DFT results

According to r2SCAN meta-GGA, Rb5Li6B11O22 (C2) has a cell parameter a of 11.659 Å, a unit cell dimension b of 7.115 Å, a c lattice constant of 13.791 Å and a ∠(a, c) of 106.99 deg. At the HSE06+D3 level, C15 YIr2 (Fd-3m) shows a cell parameter a of 7.422 Å. When it is measured, a = 7.524 Å (C15 Cu2Mg type). At the vdW-DF3-opt2 level, Rb4Ge(P2S6)2 (C2/c) shows a cell parameter a of 12.034 Å, a unit cell dimension b of 7.931 Å, a c lattice constant of 23.481 Å and a ∠(a, c) of 99.72 deg. At the B3LYP level, rutile SnO2 shows a cell parameter a of 4.801 Å and a c lattice constant of 3.215 Å. Experimentally, SnO2 (P42/mnm) has a = 4.737, c = 3.186 Å (diffraction). At the HSE06+D3 level, CuP2 (P21/c) shows a cell parameter a of 5.731 Å, a unit cell dimension b of 4.726 Å, a c lattice constant of 7.399 Å and a ∠(a, c) of 113.00 deg. In the lab, it shows a = 5.8, b = 4.806, c = 7.526 Å (X-ray diffraction, on the paper's own axes). According to BLYP, brown phase BaNd2CuO5 has a cell parameter a of 6.853 Å and a c lattice constant of 5.952 Å. When BaNd2CuO5 (P4/mbm) is measured, a = 6.703, c = 5.819 Å. According to vdW-DF3-opt2, ThSi2-type BaGe2 has a cell parameter a of 4.756 Å and a c lattice constant of 14.771 Å. When BaGe2 (I41/amd) is measured, a = 4.769, c = 14.737 Å (diffraction). According to r2SCAN+rVV10, AgPd(IO3)3 (P-1) has a cell parameter a of 7.157 Å, a unit cell dimension b of 7.958 Å, a c lattice constant of 8.523 Å, an interaxial angle alpha of 63.34 deg, a ∠(a, c) of 76.09 deg and an angle between the a and b axes of 82.31 deg.